First-principles data

Crystal; Space group; Theory; Volume [Å³ per atom]; measured
DyGa2; P6/mmm, no. 191; r2SCAN; 20.6; volume 20.70 Å³/atom (diffraction)
NiMn5O12; Cmmm, no. 65; r2SCAN+U; 9.1; -